First-principles data

formula; symmetry; method; result; experimental value
cubic Si₅C₃; P-43m; DFT-PBEsol; "theoretical density 2.934 g/cm3; average distance from each atom to its closest neighbor 1.986 angstrom; a-axis length 4.640 angstrom; mean C-site bond distance (CN = 4) 1.959 angstrom"; -
monoclinic Pb₃Si₅C₄Ge₄; Pm; DFT-PBEsol; "theoretical density 6.555 g/cm3; average distance from each atom to its closest neighbor 2.135 angstrom; a-axis length 5.599 angstrom; lattice parameter b 3.167 angstrom; lattice constant c 15.73 angstrom; conventional unit cell angle β 91.05 deg"; -
tetragonal BaSrHf₂O₆; P4/mmm; DFT (LDA); "theoretical density 8.307 g/cm3; average distance from each atom to its closest neighbor 2.198 angstrom; a-axis length 4.077 angstrom; lattice constant c 8.153 angstrom; mean Hf-site bond distance (CN = 6) 2.038 angstrom"; -
cubic V; Im-3m; DFT-PBE; "theoretical density 6.281 g/cm3; average distance from each atom to its closest neighbor 2.596 angstrom; a-axis length 2.998 angstrom; mean V-site bond distance (CN = 8) 2.596 angstrom"; density = 6 g/cm³ (298 K), a = 3.028 Å (polycrystal, wire, before zinc uptake, X-ray diffraction)
Cu6S4SeTe; P3m1; DFT-PBEsol; "theoretical density 5.409 g/cm3; average distance from each atom to its closest neighbor 2.244 angstrom; a-axis length 3.661 angstrom; lattice constant c 18.94 angstrom; mean Cu-site bond distance (CN = 4) 2.295 angstrom"; -
cubic SrBi₃; Pm-3m; DFT-PBEsol; "theoretical density 9.556 g/cm3; average distance from each atom to its closest neighbor 3.528 angstrom; a-axis length 4.989 angstrom; mean Sr-site bond distance (CN = 12) 3.528 angstrom"; a = 5.042 Å (L1_2)
rhombohedral LiSbF₆; R-3; DFT-PBEsol; "theoretical density 3.290 g/cm3; average distance from each atom to its closest neighbor 1.945 angstrom; a-axis length 8.692 angstrom; lattice constant c 5.617 angstrom; mean Li-site bond distance (CN = 12) 2.807 angstrom"; a = 5.18, c = 13.6 Å (single crystal, single-crystal XRD)
rhombohedral Mg₂TiSiO₆; R3; DFT-PBEsol; "theoretical density 3.861 g/cm3; average distance from each atom to its closest neighbor 1.858 angstrom; a-axis length 4.922 angstrom; lattice constant c 13.56 angstrom; mean Si-site bond distance (CN = 6) 1.812 angstrom"; -
monoclinic Sc₂CoRuO₆; C2/m; DFT-PBE; "theoretical density 5.201 g/cm3; average distance from each atom to its closest neighbor 1.940 angstrom; a-axis length 9.606 angstrom; lattice parameter b 5.385 angstrom; lattice constant c 4.913 angstrom; conventional unit cell angle β 119.6 deg"; -
trigonal GaScO₃; P3m1; DFT-PBEsol; "theoretical density 4.917 g/cm3; average distance from each atom to its closest neighbor 2.008 angstrom; a-axis length 3.126 angstrom; lattice constant c 6.493 angstrom; mean Ga-site bond distance (CN = 6) 2.097 angstrom"; -
orthorhombic WMoIr₂O₈; Pmmm; DFT-PBE; "theoretical density 9.727 g/cm3; average distance from each atom to its closest neighbor 1.986 angstrom; a-axis length 3.039 angstrom; lattice parameter b 6.598 angstrom; lattice constant c 6.745 angstrom; mean Mo-site bond distance (CN = 6) 2.005 angstrom"; -
rhombohedral Mg₂SSe; R3m; DFT-PBEsol; "theoretical density 2.728 g/cm3; average distance from each atom to its closest neighbor 2.478 angstrom; a-axis length 4.093 angstrom; lattice constant c 20.09 angstrom; mean Mg-site bond distance (CN = 4) 2.509 angstrom"; -